Simulation summary

1. tetragonal AgZrNO (No. 123), P = 10 GPa: r²SCAN average DOS within approximately ±0.2 eV of the Fermi level 0.216 states/eV per atom, mean carrier speed at the Fermi energy 6.488 10⁵ m/s
2. TiV3C3 (R3m), +1.5% biaxial strain in the (0001) plane: r²SCAN average DOS within approximately ±0.2 eV of the Fermi level 0.679 states/eV per atom, elastic strain energy 5.874 meV per atom, mean in-plane normal stress in the tension-positive convention 5.943 GPa
3. kesterite Cu2ZnSnSe4 (No. 82), [100]–[001] shear strain: +1.5%: HSEsol theoretical minimum direct band gap 0.682 eV [measured: unstrained Cu2ZnSnSe4 (tetragonal, I-4): band gap 1.0 eV]
4. InSiO3 (P-31m): HSE average volume per atom 13.5 Å³ per atom
5. SiO2 (Fd-3m): AM05 average volume per atom 17.2 Å³ per atom [measured: volume 15.04 Å³/atom (diffraction)]
6. monoclinic NaLi2Ba3SbBi2 (No. 8): SevenNet-l3i5 (machine-learned potential) maximum zone-centre vibrational frequency of the computational cell 233.8 1/cm, energy relative to the Amm2 ordering 2.394 meV per atom
7. rhombohedral W2CoAl3 (No. 166): LAK average DOS within approximately ±0.2 eV of the Fermi level 0.273 states/eV per atom
8. BeZnSiGeAs4 (P1): SevenNet-0+D3(BJ) (machine-learned potential) polycrystalline shear wave velocity 1.920 km/s, elastic-constant Debye temperature TD 236.2 K
9. orthorhombic CrZrTaC3 (No. 44): r²SCAN cell parameter a 3.187 Å, b lattice parameter 4.509 Å, c 9.410 Å, volumetric mass density 8.846 g/cm^3, mean nearest-neighbour distance 2.203 Å
10. VFe2Ni3 (P4/mmm), +2.4% biaxial strain in the (001) plane: MACE-MPA-0 (machine-learned potential) elastic strain energy 11.81 meV per atom, mean in-plane normal stress in the tension-positive convention 6.313 GPa
11. tetragonal Ba2CoAuN (No. 123), biaxial ε∥ = -0.5%, (001) plane: r²SCAN average DOS within approximately ±0.2 eV of the Fermi level 0.442 states/eV per atom, elastic strain energy 0.625 meV per atom, mean in-plane normal stress in the tension-positive convention -0.699 GPa
12. orthorhombic MgScPt4Ga2 (No. 38): r²SCAN E_f -0.92 eV/atom